Computed values

When Bi2WBr2 in I4/mmm is calculated with PBE, the enthalpy of formation is 0.00 eV atom⁻¹.
We ran r2SCAN on Sr3Sn5 in Cmcm and found that its enthalpy of formation is -0.63 eV atom⁻¹.
When YGeNbO6 in P312 is calculated with r2SCAN, the enthalpy of formation is -2.83 eV atom⁻¹.
When Au2NbSe2 in Imm2 is calculated with r2SCAN, the enthalpy of formation is -0.42 eV atom⁻¹.
When Na3H2(BH4) in Cc is calculated with r2SCAN, the enthalpy of formation is -0.32 eV atom⁻¹.
We ran r2SCAN on Ca2MnMoO6 in R3 and found that its enthalpy of formation is -2.66 eV atom⁻¹.
We ran r2SCAN on zinc sulfide in Pmn21 and found that its enthalpy of formation is -0.95 eV atom⁻¹. In experiments on ZnS (sphalerite, F-43m), the formation enthalpy is -206 kJ/mol (298 K).
We ran r2SCAN+U on PbMnF6 in R-3 and found that its enthalpy of formation is -2.46 eV atom⁻¹.
We ran r2SCAN+U on Mn3Al2Ge3O12 garnet and found that its enthalpy of formation is -2.36 eV atom⁻¹.
When Cd3ZnS4 in P-43m is calculated with r2SCANh, the enthalpy of formation is -0.88 eV atom⁻¹.
We ran r2SCAN on YMnZn in P-62m and found that its enthalpy of formation is -0.23 eV atom⁻¹.
When Nb5Ge3C in P63/mcm is calculated with r2SCAN, the enthalpy of formation is -0.61 eV atom⁻¹.
When LaGd2Au2In in P-3m1 is calculated with r2SCAN, the enthalpy of formation is -0.75 eV atom⁻¹.
When PbPd2O6 in R-3 is calculated with r2SCAN+rVV10, the enthalpy of formation is -0.61 eV atom⁻¹.
When NaFe2As2 in Pm is calculated with r2SCAN, the enthalpy of formation is -0.27 eV atom⁻¹.
When Sc2Hf5O13 in P1 is calculated with PBE, the enthalpy of formation is -3.43 eV atom⁻¹.
When FeRuSb in F-43m is calculated with PBE, the enthalpy of formation is 0.09 eV atom⁻¹.
We ran PBE on MnCuSb6Te2 in P-3m1 and found that its enthalpy of formation is -0.03 eV atom⁻¹.
We ran r2SCAN+D3 on Gd6Te2S7 in P-31m and found that its enthalpy of formation is -2.18 eV atom⁻¹.
We ran r2SCAN+U+rVV10 on vanadium monoxide in Amm2 and found that its enthalpy of formation is -2.12 eV atom⁻¹. Measurements on VO (Fm-3m) find a formation enthalpy of -430.95 kJ/mol, or -2.2333 eV/atom (298 K).
We ran PBE on ScNi2 in Fd-3m and found that its enthalpy of formation is -0.53 eV atom⁻¹. When it is measured, the formation enthalpy is -129 kJ/mol, or -0.446 eV per atom (give or take 0.024, by direct synthesis calorimetry).
We ran r2SCAN on LuYO3 in Cm and found that its enthalpy of formation is -3.83 eV atom⁻¹.
We ran r2SCAN on Mn6ZnGaC2 in Fm-3m and found that its enthalpy of formation is -0.15 eV atom⁻¹.
When KZrTi2O6 in P21 is calculated with r2SCAN+U, the enthalpy of formation is -3.19 eV atom⁻¹.